Calculated properties

ZrGeTe4 (space group Cmc2_1) was studied in r²SCAN0, where its calculated minimum direct band gap equals 1.71 eV. Within vdW-DF2, HfGeO4 (hafnium germanate) (space group I4_1/a) is found to have a calculated minimum direct band gap of 3.53 eV. Ag8GeS6 (space group Pna2_1) (on the r2SCAN structure) was studied in LC-ωPBE, where its calculated minimum direct band gap equals 6.38 eV. In experiments on Ag8GeS6 (Pna21), the band gap is 1.39 eV (single crystal, photocurrent quantum yield spectra). Within LC-ωPBE, Tl3PS4 (thallium tetrathiophosphate) (space group Pnma) (on the r2SCAN+rVV10 structure) is found to have a calculated minimum direct band gap of 7.01 eV. In experiments on it, the band gap is 2.2 eV (from P K emission and absorption edges, error 0.3 eV, X-ray emission and absorption). Within rVV10, cadmium chromium sulfide thiospinel is found to have a calculated minimum direct band gap of 0.86 eV. Within vdW-DF2, Nb3Se5Cl7 (space group P2_1/m) is found to have a calculated minimum direct band gap of 1.01 eV. Experiment gives Nb3Se5Cl7 (P21/m) a band gap of 1.49 eV (monoclinic, 300 K). C-type yttria was studied in DFT-HSE06, where its calculated minimum direct band gap equals 5.72 eV. When Y2O3 (Ia-3) is measured, the band gap is 5.6 eV (approximate value). TiOBr (titanium oxybromide) (space group Pmmn) was studied in DFT-r2SCAN, where its calculated minimum direct band gap equals 0.37 eV. In the lab, it shows a band gap of 2.0 eV (single crystal, transmittance edge). rhombohedral neodymium aluminate was studied in HSEsol (remark: 4f levels left out), where its calculated minimum direct band gap equals 5.79 eV. rock-salt BaSe (space group Fm-3m) was studied in DFT-HSE06, where its calculated minimum direct band gap equals 3.07 eV. Measurements on BaSe (Fm-3m) find a smallest direct gap of 3.66 eV (NaCl structure, 2 K, at X). Within G0W0@r²SCAN, 1T-ZrS2 (space group P-3m1) (on the r2SCAN+rVV10 structure) is found to have a calculated minimum direct band gap of 2.61 eV. Within HSEsol, BaNd2ZnO5 (space group I4/mcm) (remark: 4f levels left out) is found to have a calculated minimum direct band gap of 4.68 eV. Within GLLB-SC, zinc-blende beryllium sulphide (on the r2SCAN structure) is found to have a calculated minimum direct band gap of 7.49 eV. KH3Se2O6 (potassium trihydrogen selenite) (space group Pbcn) was studied in DFT-HSE06, where its calculated minimum direct band gap equals 6.47 eV. When it is measured, the optical gap is 4.9 eV (single crystal, 298 K, approximate value, optical absorption edge). BaTm2CuO5 (space group Pnma) was studied in HSE06+D3 (remark: 4f levels left out), where its calculated minimum direct band gap equals 3.81 eV. triclinic copper(II) tungstate (space group P-1) was studied in DFT (LDA), where its calculated minimum direct band gap equals 0.40 eV. wolframite indium niobate was studied in DFT-HSE06, where its calculated minimum direct band gap equals 5.03 eV. CuCd(SeO3)2 (space group P2_1/c) was studied in DFT (LDA), where its calculated minimum direct band gap equals 0.67 eV. Within r²SCANh, ZrCl3 (zirconium trichloride) (space group P6_3/mcm) is found to have a calculated minimum direct band gap of 1.31 eV. Ruddlesden–Popper Sr3Ti2O7 (space group I4/mmm) was studied in HSE06+D3, where its calculated minimum direct band gap equals 3.80 eV. Within evGW0, Sr2CaWO6 (space group P21/c) (on the r2SCAN structure) is found to have a calculated minimum direct band gap of 5.58 eV. Experimentally, Sr2CaWO6 (P21/c) has a band gap of 3.6 eV (powder, diffuse reflectance). Within HSEsol, FeOCl (ferric oxychloride) (space group Pmmn) is found to have a calculated minimum direct band gap of 3.24 eV. Tl3AsS4 fangite (on the r2SCAN+rVV10 structure) was studied in HSE06 with spin-orbit coupling, where its calculated minimum direct band gap equals 2.12 eV. Measurements on Tl3AsS4 (Pnma) find a band gap of 1.8 eV. ordered In0.5Al0.5P (space group I-42d) was studied in r²SCAN0, where its calculated minimum direct band gap equals 3.15 eV. Experimentally, In0.5Al0.5P (zincblende random alloy, F-43m) has a smallest direct gap of 2.6 eV (film, low-temperature optical absorption).